First-principles data

formula  space group  case  method  remark  result  measured
In₃N₇Sc₂Y₂  R3m  neutral Sc_Y (site 1 of 2), 42 atoms per supercell, pure elements as reference  r2SCAN+rVV10  -  formation energy -0.37 eV  -
Al₃Fe₈  R3̄m  (101̄1) facet, t_film = 10.3 Å  PBEsol  -  surface energy 2.66 J/m²  -
As₂Fe₄Sc  P4₂/mnm  (100) facet, t_film = 10.4 Å  HSE06  doubtful: it includes the strain energy of another functional's geometry  surface energy 1.22 J/m²  -
stannite Cu₂GeSe₄Zn  I4̄2m  -  r²SCAN  -  theoretical widest gap near the Fermi level 0.209 eV; theoretical gap between filled and empty levels 0.092 eV  Cu2GeSe4Zn (phase not stated): band gap 1.63 eV (direct)
GeBiSbTe4  -  Pb substituting for Bi in a sheet, 1 in 4  LAK  -  theoretical widest gap near the Fermi level 0.891 eV; theoretical gap between filled and empty levels 0.000 eV  -
CuNiY  Pmma  neutral Y_Cu, 24 atoms per supercell, pure elements as reference  PBEsol  -  formation energy 1.25 eV  -
Ru2GeSi  Fm-3m  (110) surface, 4.2 Å film  PET-OMat-S (machine-learned potential)  -  surface energy 1.50 J/m²  -
Zr3FeAl3Si2  P-62m  (10-10) surface, 22.8 Å film  r2SCAN+rVV10  -  density of states within about 0.2 eV of the Fermi level 0.499 states/eV per atom  -
BiCa₂KO₅  Immm  -  r²SCAN  -  volume 15.4 Å³ per atom  -
Ni₇Pd₃  P6̄m2  -  EAM (force field)  -  elastic constant C44 42.66 GPa; Poisson's ratio (Hill average) 0.326  -
CoIr₂Ru₃  P3̄m1  (101̄0) facet, t_film = 9.2 Å  LDA  -  density of states within about 0.2 eV of the Fermi level 1.416 states/eV per atom; spin polarisation near the Fermi level -6.25 %; largest spin moment on one atom 1.313 μB  -
Mn₂S₄Ti  Cm  (010) facet, t_film = 4.8 Å  HSE06  doubtful  ionization energy 5.72 eV  -
Cu₃Ga₂Mg  P6₃/mmc  -  PBEsol  -  density of states within about 0.4 eV of the Fermi level 0.286 states/eV per atom  -
vacancy-ordered double perovskite Br₆PdRb₂  -  (110) facet, t_film = 10.9 Å  HISS  -  electron affinity 5.49 eV  -
AsClSr₂  R3̄m  -  PET-OMat-S (machine-learned potential)  -  lowest optical phonon at the zone centre (negative if imaginary) 68.25 cm⁻¹  -
CsGaBiH  P3m1  neutral H interstitial, 36-atom cell  optB88-vdW  doubtful  net spin moment of the cell 0.248 μB; largest spin moment on one atom 0.036 μB  -
BCo₂  I4/mmm  -  HSE06  -  density of states within about 0.4 eV of the Fermi level 0.283 states/eV per atom; spin polarisation near the Fermi level -43.92 %; largest spin moment on one atom 1.252 μB  BCo2 (I4/mcm): ordered moment 0.81 μB (single crystal, for Co, magnetometry)
NaAcFeH6  P3m1  neutral H interstitial, 27-atom cell  LDA  doubtful  net spin moment of the cell 0.001 μB; largest spin moment on one atom 0.000 μB  -
2H-WTe2  P63/mmc  As substituting for Te, 1 in 16  LDA  doubtful: it includes the strain energy of another functional's geometry  substitution energy 0.54 eV  -
ZrCu3  P63/mmc  (0001) surface, 6.3 Å film  HSE06  -  work function 4.05 eV  -
Sn3S2Se4  C2/m  -  SevenNet-0+D3(BJ) (machine-learned potential)  -  formation energy -0.46 eV per atom  -
PdSiTi  P6̄2m  (101̄0) facet, t_film = 9.2 Å  MS-B86bl  -  work function 4.26 eV  -
Ag₃Ba₂GaIn₄  P4̄m2  neutral Va_Ag (4-fold site), 30 atoms per supercell, pure elements as reference  PET-MAD-S 1.6 (machine-learned potential)  -  formation energy 0.43 eV  -
NaCl-type SeSn  -  Y_Sn, sublattice concentration 1/16  HSE06  doubtful  substitution energy -3.36 eV  -